According to PBE, an ordered NiGe0.5Si0.5(010) slab (space group Pmc21, no. 26) (d_slab = 5.6 Å) has a vacuum work function of 4.42 eV.

At the rVV10 level, Hf replacing Bi (Hf_Bi) (site 2 of 3) in Bi3SbTe6 (space group R3m, no. 160) (1 out of 12) shows a substitutional energy of -0.80 eV.

According to r²SCAN, MnP-type PdGe has a DOS near EF (about ±0.2 eV) of 0.260 states/eV per atom.

According to HSE06@PBE, a BiLiSeTe(100) slab (space group Pmn21, no. 31) (d_slab = 8.9 Å) has a calculated smallest direct gap of 1.019 eV.

According to PBE, Pd3PtSe4S4 (space group P-1) (remark: doubtful: it relaxed to a cell whose proportions differ from the given one's by over 8%) has a hole effective mass mh* harmonically averaged over directions of 1.246 mₑ and a PdSeS–PtSeS mixing energy (P21/c endmembers as reference) of 0.463 meV per atom.

At the MACE-MPA-0+D3(BJ) (machine-learned potential) level, BiSbTe3 (space group R3m) shows an atomic volume of 32.7 Å³/atom.

At the MACE-MPA-0 (machine-learned potential) level, the neutral Se vacancy (V_Se) in PdSe2 (space group Pa-3, no. 205) (24-site supercell, μ_Pd at the Pd-rich limit) shows a formation energy of 0.42 eV.

According to r²SCAN, ZrC (space group P63/mmc, no. 194) (remark: doubtful) has a DOS near EF (about ±0.4 eV) of 0.173 states/eV per atom.

According to rev-vdW-DF2, neutral As on the Ge site (As_Ge) (site 2 of 2) in Ge2SbAsTe5 (space group P3m1, no. 156) (pure-element reservoirs, 36-atom supercell) has a formation energy of 0.67 eV.

According to PBE, the (11-20) surface of ScGaN2 (space group P3m1) (6.7 Å film) (remark: doubtful: it includes the strain energy of another functional's geometry) has a surface energy σ of 1.41 J/m2.

According to rigid-ion Morse (force field), SnTiNi2O6 (space group R3, no. 146) has an atomic volume of 10.8 Å³/atom.

According to PET-MAD-S 1.6 (machine-learned potential), an AuCu3-type Sn3Y(111) slab (space group Pm-3m, no. 221) (d_slab = 10.7 Å) has a surface energy σ of 0.45 J/m2.

At the PBE level, MgZn2O3 (space group P3m1) shows a calculated width of the largest electronic gap close to EF of 1.166 eV and a calculated electronic gap between occupied and empty levels of 1.166 eV. In the lab, MgZn2O3 (alloy, P63mc) shows a band gap of 3.99 eV (film, optical transmission).

At the PET-OMat-S (machine-learned potential) level, a Co2WVSi2(010) slab (space group Pmc21, no. 26) (d_slab = 20.4 Å) shows a surface energy σ of 2.76 J/m2.

According to PBEsol, neutral Ge on the Ni site (Ge_Ni) in NiRuGe4 (space group R-3m, no. 166) (24 atoms per supercell) has an avg. 1NN radial relaxation around the defect (+ outward, − inward) of 0.157 Å and a maximum atomic displacement in the host lattice of 0.159 Å.

According to PBE+D3(BJ), Ge replacing C (Ge_C) in wurtzite SiC (1 out of 18) (remark: doubtful: it includes the strain energy of another functional's geometry) has a substitutional energy of 4.44 eV.

At the HSE06@PBE level, a two-dimensional crystal of MoWS2Se2 (space group Cm, no. 8) (N = 2 layers) (remark: doubtful) shows an ionization potential (IP) of 5.28 eV.

According to PBEsol, Sb replacing Cd (Sb_Cd) in defect chalcopyrite In2CdTe4 (1 out of 5) (remark: doubtful) has a substitutional energy of 2.04 eV.

According to PBEsol, a Mo2W(010) slab (space group Fmmm, no. 69) (d_slab = 11.2 Å) (remark: doubtful: it includes the strain energy of another functional's geometry) has a surface energy σ of 3.25 J/m2.

According to PBEsol, a chalcopyrite GaAgSe2(110) slab (d_slab = 8.4 Å) has a calculated band gap of 1.42 eV. When bulk GaAgSe2 (I-42d) is measured, the band gap is 1.8 eV (powder, optical band gap).

At the r²SCAN level, MnP-type PtSi shows an atomic volume of 15.1 Å³/atom. Experimentally, it has a volume of 14.79 Å³/atom (diffraction).

At the PBEsol level, Ge2Bi2SeSTe3 (space group Cm) shows a mean nearest-neighbor distance dNN(Se) of 2.617 Å and a mean nearest-neighbor distance dNN(S) of 2.373 Å.

According to PET-OMAD-S (machine-learned potential), Si3GeSn2 (space group P3m1, no. 156) (remark: without LO-TO splitting) has an ω_max(Γ) of 436 cm-1.

According to PBE, Pb substituting for Al in Ga3AlN4 (space group Pm) (1 in 4) has a total magnetization of the cell of 0.926 μB and a highest spin magnetic moment among all atomic sites of 0.128 μB.

At the PBE level, a K5RbCl6(010) slab (space group C2/m, no. 12) (d_slab = 20.0 Å) shows an ionization potential (IP) of 5.83 eV.

According to LDA, a δ-Al3Ni2(0001) slab (space group P-3m1, no. 164) (d_slab = 14.8 Å) (remark: doubtful: the k-mesh, or the interpolation on it, may be too coarse) has a DOS near EF (about ±0.2 eV) of 0.261 states/eV per atom.

According to PBE, a Nb5Ti2(110) slab (space group C2/m, no. 12) (d_slab = 4.5 Å) has a surface energy σ of 2.14 J/m2.

At the TPSS level, a two-dimensional crystal of brucite H2MgO2 (N = 2 layers) shows a calculated band gap of 3.59 eV.

According to PBE, Si replacing Bi (Si_Bi) in a sheet of BiTeI (in-plane strain εxx = εyy = +0.75%, 8.33% Si) has a z_max − z_min of the atomic positions of 3.734 Å, an avg. dopant–NN distance (6 neighbors) of 2.952 Å and a change in the in-plane area per atom of 0.000 %.

According to LDA, TeMoO6 (space group P4/mmm, no. 123) has a ρ_calc of 4.982 g cm⁻³, an average nearest-neighbour interatomic distance of 1.876 Å, an a of 5.320 Å, a cell length c of 3.764 Å and an average nearest-neighbor distance around Te (CN = 5) of 1.886 Å.

According to PBEsol, A-type Lu2O3 (space group P-3m1) has an a of 3.563 Å, a cell length c of 5.718 Å, a ρ_calc of 10.51 g cm⁻³, an average nearest-neighbour interatomic distance of 2.215 Å and a minimum nearest-neighbour distance of 2.144 Å. In experiments on Lu2O3 (Ia-3), the density is 9.41 g/cm³.

At the PBE level, SiGe5N8 (space group I-4) shows an electron effective mass m* of 0.26 mₑ.